Al [Fm-3m], (110) surface, 8.5 Å film by r2SCAN (remark: doubtful: it includes the strain energy of another functional's geometry) → surface energy 1.14 J m⁻²; vs experimental value: Al (fcc, Fm-3m): mean surface energy 1.169 J/m² (polycrystal, ultrasonic measurement)
Cd3 S1 Se2(10-10) surface [P-3m1], thickness t = 10.2 Å by PBEsol → ⟨dNN⟩ 2.563 Å, slab thickness between the outermost nuclei 9.411 Å, smallest interatomic separation 2.470 Å
Al1 Ga1 In2 P4(010) surface [Cm], thickness t = 4.0 Å by HSE06@PBE → calculated direct band gap 2.786 eV
C6 Ti5 W1 [C2/m] by r2SCAN → density of states N(E) averaged over approximately EF ± 0.4 eV 0.261 states/eV per atom
CoAgCu2Al6 [P3m1], neutral Al vacancy (next to 1 Ag, 6 Al, 1 Co and 3 Cu), 30-atom cell by PBEsol → density of states N(E) averaged over approximately EF ± 0.4 eV 0.266 states/eV per atom
BAlN2 [Pmn21], (010) surface, 20.2 Å film by HSE06@PBE (remark: doubtful: the step to a band edge, which was taken from another method's bands, may not hold here) → CBM depth below vacuum 4.54 eV
Ag2 Bi1 In1 Li4 [R3m] by PBEsol (remark: without LO-TO splitting) → ω_max(Γ) 331 cm-1
Pt1 S2 [P-3m1], nanosheet, 4-layer-thick film by PBE+D3(BJ) → CBM depth below vacuum 4.89 eV
guanajuatite (Bi2Se3) by PET-OMAD-S+D3(BJ) (machine-learned potential) → V/N 25.8 Å3/atom; vs experimental value: volume 28.11 Å³/atom (diffraction)
C1 Mo2(010) surface [Pbcn], thickness t = 6.1 Å by PBE → workfunction 4.17 eV; vs experimental value: C1 Mo2 (phase not stated): work function 4.74 eV
Ge5 Si5 Sn2 [P3m1], neutral Si_Ge (site 2 of 5), 36 atoms per supercell by PBE → avg. 1NN radial relaxation around the defect (+ outward, − inward) -0.046 Å, maximum host-atom displacement 0.059 Å
Ga4 Ti2 Y1 [I4/mmm], Si_Ga, x_Si = 25% by r2SCAN → density of states N(E) averaged over approximately EF ± 0.4 eV 0.630 states/eV per atom
fcc Ir(001) surface [Fm-3m], thickness t = 17.3 Å by PBE+rVV10L (remark: doubtful: it includes the strain energy of another functional's geometry) → surface energy 3.38 J m⁻²
zinc-blende ZnS [F-43m], Sb_S, 1/16 substitution by PBEsol → substitutional energy 3.31 eV
NbW3Se8 [Pmm2], neutral Se vacancy (site 4 of 4), 24-atom cell, from the pure elements by PBE+D3(BJ) → defect formation energy 2.72 eV
Ga1 S1 [R3m], nanosheet, 4-layer-thick film by PBE+D3(BJ) (remark: doubtful) → E_vac − E_VBM 5.65 eV; vs experimental value: Ga1 S1 (P63/mmc): ionisation energy 6.5 eV (ultraviolet photoemission in ultrahigh vacuum)